In5As3Se3 (Pmm2) / strained cells' levels (r²SCAN, without spin-orbit coupling) / holes' deformation potential: 1.4 eV
InBi3 (Pm-3m) / r²SCAN+rVV10 / shear modulus: 8 GPa / Young's modulus: 22 GPa
TiSb2O5 (C2/c) / r²SCAN+rVV10 / net moment: 0.00 μB per atom
hafnium telluride Hf3Te (Pm-3n) / r²SCAN, intrinsic part, bands filled at 300 K / spin Hall conductivity in r2SCAN with the spin along its own flow: 0 ħ/e S/cm / spin Hall conductivity in r2SCAN: -11 ħ/e S/cm
thulium silver telluride TmAgTe2 (P-3m1) / hybrid DFT (HSE06) (remark: 4f levels left out) / theoretical least direct gap: 1.89 eV / theoretical band gap with spin-orbit coupling: 0.91 eV
manganese beryllium boride MnBeB3 (Pmn21) / DFT (r2SCAN) / volume: 7.5 Å³ per atom
Ga4Hf4N4S3 (P-3m1) / r²SCAN+rVV10 / shear modulus: 35 GPa / Young's modulus: 96 GPa
Li2CaSiTe4 (I-42m) / r²SCAN+rVV10 / shear modulus: 13 GPa / Young's modulus: 34 GPa
calcium nickel copper phosphide CaNiCuP2 (I-4m2) / r²SCAN with the coupling to phonons / Sommerfeld coefficient γ in r2SCAN: 3.53 mJ/(mol K²)
indium molybdenum selenide InMoSe2 (P63/mmc) / DFT-PBEsol / volume: 22.0 Å³ per atom
MgAs2O6 (P-31m) / hybrid DFT (HSE06) / energy of formation: -1.66 eV per atom
Pb4Sn2SbAsO13 (C2) / DFT (r2SCAN) / volume: 13.7 Å³ per atom
Na2InAlSn4 intermetallic (P21) / r²SCANh / energy of formation: -0.19 eV per atom
vanadium nickel boride V3NiB5 (Cmcm) / DFT (r2SCAN) / energy of formation: -0.72 eV per atom
lead cadmium oxide Pb3Cd2O8 (P63mc) / DFT (r2SCAN) / net moment: 0.00 μB per atom
ErMgHg2 (Fm-3m) / DFT (r2SCAN) / bulk modulus: 73 GPa
BaCu2Ga2 intermetallic (I4/mmm), (105) facet / DFT (r2SCAN) / work function: 2.94 eV
Zn2TiNbO6 (R-3) / DFT (r2SCAN) / energy of formation: -2.46 eV per atom
CoBe2 intermetallic (P-62m) / DFT (r2SCAN) (remark: the magnetic order is undecided) / net moment: 0.36 μB per atom
cobalt(II) titanate (R3c) / DFT (r2SCAN) / volume: 10.2 Å³ per atom [experimental value: CoTiO3 (R-3): volume 10.31 Å³/atom (diffraction)]
nickel manganese sulfide Ni2MnS3 (P63/mmc) / DFT (r2SCAN) / density: 4.95 g/cm³ / energy above competing phases: 28 meV/atom / cohesive energy: 4.24 eV/atom
yttrium selenide Y3Se4 (Cmmm) / r²SCAN+rVV10 / volume: 26.6 Å³ per atom
KCu2SbSe4 (I-42m) / hybrid DFT (HSE06) / energy of formation: -0.45 eV per atom
Fe3Co4 (P4/mmm) / DFT (r2SCAN) / volume: 11.4 Å³ per atom